{"compound": "tetragonal La2Rh4InGe3", "space_group": "P-4m2", "method": "DFT (r2SCAN)", "CIELAB lightness L*": 76, "colour parameter a*": 1, "b*": 3, "C* (CIELAB color)": 3}
{"compound": "monoclinic MnVF5", "space_group": "C2/c", "method": "r2SCAN+U", "magnetization M [μB per atom]": 1.0}
{"compound": "orthorhombic ScMgPt", "space_group": "Pnma", "method": "DFT (r2SCAN)", "scandium 3d density of states at the Fermi energy per eV per scandium atom": 0.74, "platinum 5d density of states at the Fermi energy per eV per platinum atom": 0.10}
{"compound": "orthorhombic CuGeO3", "method": "r2SCAN+U", "number of electrons in occupied 2p states per O atom": 5.1, "occupied O 2p band center relative to the valence band maximum [eV]": -3.14}
{"compound": "triclinic RbAsBrF3", "space_group": "P-1", "method": "DFT (r2SCAN)", "effective mass of electrons [m₀]": 2.90}
{"compound": "monoclinic ScHf5P6", "space_group": "C2/m", "method": "DFT (r2SCAN)", "⟨V_Bader⟩(Sc) [Å^3]": 10.3, "⟨V_Bader⟩(Hf) [Å^3]": 13.2, "⟨V_Bader⟩(P) [Å^3]": 23.1}
{"compound": "ZnBr2·2H2O", "space_group": "Immm", "method": "r2SCAN+rVV10", "V/N [Å3/atom]": 15, "measured": "volume 15.95 Å³/atom (diffraction)"}
{"compound": "monoclinic C10H19Cl2N5O2", "space_group": "P21", "method": "r2SCAN + SOC", "SOC-induced valence-band spin splitting [meV]": 0.00, "magnitude of the conduction-band spin splitting [meV]": 0.00}
{"compound": "monoclinic ScPd3Ge2", "space_group": "C2/m", "method": "DFT (r2SCAN)", "average QTAIM charge of Sc [e]": 1.66, "average QTAIM charge of Pd [e]": -0.56, "average QTAIM charge of Ge [e]": 0.01}
{"compound": "monoclinic K2UNp2S6", "space_group": "C2/m", "method": "r2SCAN+rVV10", "ΔH_f [eV atom⁻¹]": -1.9}
{"compound": "orthorhombic VMn2Pd6", "space_group": "Fmmm", "method": "DFT (r2SCAN)", "electronic DOS at the Fermi energy [per eV per atom]": 0.35}
{"compound": "monoclinic Sc5Te8", "space_group": "C2/m", "method": "r2SCAN+rVV10", "ΔH_f [eV atom⁻¹]": -1.4}
{"compound": "C10H8ClCuN2S", "space_group": "P-1", "method": "r2SCAN+rVV10 shifted to the HSE06 gap", "computed blueshift of the absorption onset from the bandgap [eV]": 0.08, "direct absorption edge (α = 10 μm⁻¹) [eV]": 2.56, "α_dir(589 nm) [per μm]": 0.00, "ideal solar cell efficiency for a 0.5 μm thick absorber with direct absorption only [%]": 12.9}
{"compound": "monoclinic TiMo3As4", "space_group": "Pm", "method": "DFT (r2SCAN)", "remark": "metallic, and in good metals electrons carry most of the heat", "bulk-to-shear modulus ratio": 1.84, "speed of longitudinal sound waves [km/s]": 5.85, "transverse acoustic velocity [km/s]": 3.29, "average speed of sound [km/s]": 3.66, "Debye temperature T_D [K]": 428, "theoretical minimum κ_L [W/mK]": 1.1}
{"compound": "tetragonal GaN", "space_group": "P42/mnm", "method": "DFT (r2SCAN)", "electric field gradient V_zz at Ga [×10²¹ V/m²]": 5.50, "η of the EFG at Ga": 0.29, "size of the Ga NMR quadrupolar coupling C_Q [MHz]": 22.7, "highest pure quadrupole resonance frequency of gallium [MHz]": 11.5, "electric field gradient V_zz at N [×10²¹ V/m²]": 0.44, "η of the EFG at N": 0.80, "measured": "GaN (P63mc): quadrupole coupling 2.8 MHz (for Ga, for ⁶⁹Ga, by nuclear magnetic resonance, on a polycrystal)"}
{"compound": "tetragonal Rh5AuIn4", "space_group": "P4/mmm", "method": "DFT (r2SCAN)", "width of the energy range where the principal components of Re ε differ in sign [eV]": 0.00, "average interband dielectric loss factor ε″ over the 800–2500 nm band": 33}
{"compound": "CoTi3S6", "space_group": "P-31c", "method": "DFT (r2SCAN)", "compression modulus [GPa]": 71}
{"compound": "monoclinic RbZnPO4", "space_group": "P21", "method": "DFT (r2SCAN)", "C46 [GPa]": -4.0}
{"compound": "V2Ni3Rh4", "space_group": "C2/m", "method": "DFT (r2SCAN)", "plasma frequency [eV]": 3.41, "√⟨v_F²⟩ [×10⁵ m/s]": 2.34, "ρ_0 × λ [×10⁻¹⁶ Ω m²]": 11.1, "plasma frequency along the direction where it is lowest [eV]": 3.21, "ħω_p (max) [eV]": 3.58, "product of resistivity and electron mean free path along the most favourable axis [×10⁻¹⁶ Ω m²]": 10.4}
{"compound": "tetragonal Na2Au", "space_group": "I4/mcm", "method": "DFT (r2SCAN)", "ε′(633 nm)": -11, "ε″(633 nm)": 3.2}
{"compound": "triclinic C26H28CoN2O10", "space_group": "P-1", "method": "r2SCAN+rVV10", "site-projected magnetic moment of N [Bohr magnetons]": 0.03, "site-projected magnetic moment of Co [Bohr magnetons]": 2.61}
{"compound": "monoclinic K2Na2AcO4", "space_group": "C2/m", "method": "DFT (r2SCAN)", "magnetization [T]": 0.066, "P(E_F) [%]": -99}
{"compound": "monoclinic BiPSe4", "space_group": "C2/c", "method": "r2SCAN+rVV10", "m_e* (9° from [10−1]) [m₀]": 0.22, "m_e* (9° from [101]) [m₀]": 0.99, "effective mass of electrons along the crystallographic b axis [m₀]": 2.2}
{"compound": "tetragonal DyCoIn5", "space_group": "P4/mmm", "method": "DFT (r2SCAN)", "plasma frequency [eV]": 4.42, "√⟨v_F²⟩ [×10⁵ m/s]": 7.40, "ρ_0 × λ [×10⁻¹⁶ Ω m²]": 19.2, "plasma frequency along the direction where it is lowest [eV]": 3.48, "ħω_p (max) [eV]": 4.83, "product of resistivity and electron mean free path along the most favourable axis [×10⁻¹⁶ Ω m²]": 16.3}
{"compound": "tetragonal BaSrZn2", "space_group": "P4/mmm", "method": "DFT (r2SCAN)", "size of the Sr NMR quadrupolar coupling C_Q [MHz]": 11.9, "highest pure quadrupole resonance frequency of strontium [MHz]": 1.98, "electric field gradient V_zz at Zn [×10²¹ V/m²]": -1.59, "η of the EFG at Zn": 1, "size of the Zn NMR quadrupolar coupling C_Q [MHz]": 4.68, "highest pure quadrupole resonance frequency of zinc [MHz]": 1.24}
{"compound": "monoclinic La2IrAgAl", "space_group": "P21/m", "method": "DFT (r2SCAN)", "nearest-neighbour bond length d(Ir–Al) [angstrom]": 2.48, "nearest-neighbour bond length d(Ag–Al) [angstrom]": 2.71, "nearest-neighbour bond length d(La–Ir) [angstrom]": 2.92}
{"compound": "AgPtSbO6", "space_group": "P-31c", "method": "DFT (r2SCAN)", "number of electrons in occupied 5p states per Sb atom": 1.0, "centre of gravity of the occupied Sb 5p states with respect to the Fermi energy [eV]": -5.36, "number of electrons in occupied 2p states per O atom": 4.9, "centre of gravity of the occupied O 2p states with respect to the Fermi energy [eV]": -3.51}
{"compound": "monoclinic CaFe3F9", "space_group": "P21/m", "method": "r2SCAN+U", "critical temperature for antiferromagnetic order [K]": 84, "mean-field critical temperature [K]": 213, "Weiss temperature θ_W [K]": -184, "magnon band width [meV]": 30, "maximum magnon velocity [km/s]": 6.0, "lowest magnon propagation speed [km/s]": 1.9}
{"compound": "tetragonal YTa2Ga4", "space_group": "I4/mmm", "method": "DFT (r2SCAN)", "electric field gradient V_zz at Y [×10²¹ V/m²]": 6.32, "η of the EFG at Y": 0.00, "electric field gradient V_zz at Ta [×10²¹ V/m²]": -27.4, "η of the EFG at Ta": 0.00, "size of the Ta NMR quadrupolar coupling C_Q [MHz]": 2100, "highest pure quadrupole resonance frequency of tantalum [MHz]": 450}
{"compound": "rhombohedral Hf3Cu2Zn7", "space_group": "R-3m", "method": "DFT (r2SCAN)", "C11 [GPa]": 205, "C12 [GPa]": 86.4, "C13 [GPa]": 92.3, "C33 [GPa]": 212, "C44 [GPa]": 68.0, "C14 [GPa]": -0.5}
{"compound": "orthorhombic Pt3Ge2", "space_group": "Cmcm", "method": "DFT (r2SCAN)", "platinum 5d density of states at the Fermi energy per eV per platinum atom": 0.30, "germanium 4s density of states at the Fermi energy per eV per germanium atom": 0.084, "germanium 4p density of states at the Fermi energy per eV per germanium atom": 0.28}
{"compound": "triclinic Fe9(PO4)8", "space_group": "P-1", "method": "r2SCAN+U", "m_e* (12° from [011]) [m₀]": 20}